Calculations on Ti3Nb13 (Amm2) with SCAN yield a density of states within about 0.4 eV of the Fermi level of 1.461 states/eV per atom.

With LDA, we obtain for a Ta$_{Hf}$ center in 1T-hafnium ditelluride (P$\bar{3}$m1, no. 164) (1/9 substitution) a density of states within about 0.4 eV of the Fermi level of 0.349 states/eV per atom.

With GGA-PBEsol, we obtain for a neutral La vacancy in MgLaCu2Ga2 (C2/m) (24-atom cell) (remark: doubtful: it relaxed to a cell whose proportions differ from the given one's by over 8%) a density of states within about 0.4 eV of the Fermi level of 0.527 states/eV per atom.

Calculations on a Zr$_{Ir}$ center in IrGe$_4$ (iridium germanide) (P3$_1$21, no. 152) (1/6 substitution) with HSE yield a density of states within about 0.4 eV of the Fermi level of 0.247 states/eV per atom.

Calculations on a V$_{Mo}$[0] center (next to 2 Mo and 6 Nb) in Nb$_2$Mo$_3$ intermetallic (R$\bar{3}$m, no. 166) (supercell size: 35 atoms) with r²SCAN yield a density of states within about 0.4 eV of the Fermi level of 0.628 states/eV per atom.

With HSE, we obtain for a Ge$_{W}$ center in hP12-tungsten diboride (1/16 substitution) a density of states within about 0.4 eV of the Fermi level of 0.252 states/eV per atom.

Calculations on MgFe$_6$Ge$_6$ (magnesium iron germanide) (P6/mmm, no. 191) with r²SCAN yield a density of states within about 0.4 eV of the Fermi level of 0.443 states/eV per atom, a spin polarisation near the Fermi level of -19.23 % and a largest spin moment on one atom of 2.471 μB. Experiment gives it an ordered moment of 1.59 μB (for Fe, powder neutron diffraction).

Calculations on V$_2$WFe intermetallic (Fm$\bar{3}$m, no. 225) with HSE yield a density of states within about 0.4 eV of the Fermi level of 0.245 states/eV per atom.

With GAM, we obtain for Ba$_2$RhAgN (barium rhodium silver nitride) (P4/mmm, no. 123) a density of states within about 0.4 eV of the Fermi level of 0.455 states/eV per atom.

Calculations on Ta substituting for Hf in HfSb2 (P4/nmm) (1 in 8) with HSE yield a density of states within about 0.4 eV of the Fermi level of 0.277 states/eV per atom.

With r²SCAN+SOC, we obtain for ZrNiCuAl intermetallic (P$\bar{6}$m2, no. 187) a density of states within about 0.4 eV of the Fermi level of 0.527 states/eV per atom.

Calculations on Pd$_2$AgSn intermetallic (P4/mmm, no. 123) with optB88-vdW yield a density of states within about 0.4 eV of the Fermi level of 0.466 states/eV per atom.

Calculations on titanium-site vanadium in epsilon-dititanium nitride (P4$_2$/mnm, no. 136) (dopant: V, 25%) with GGA-PBEsol (remark: doubtful: the average over energy may be far from the value at the Fermi level itself, and can even change the other way) yield a density of states within about 0.4 eV of the Fermi level of 0.573 states/eV per atom.

Calculations on Sr2TaO4 (I4/mmm) with GGA-PBEsol yield a density of states within about 0.4 eV of the Fermi level of 0.342 states/eV per atom.

Calculations on a V$_{Au}$[0] center (site 2 of 7) in SrPtAu$_{11}$ intermetallic (P$\bar{1}$, no. 2) (supercell size: 26 atoms) with r²SCAN yield a density of states within about 0.4 eV of the Fermi level of 0.312 states/eV per atom.

Calculations on As10 Au3 Ba6 Cu9 Zn2 (C2, no. 5) (small pair separation) with HSE yield a density of states within about 0.4 eV of the Fermi level of 0.232 states/eV per atom.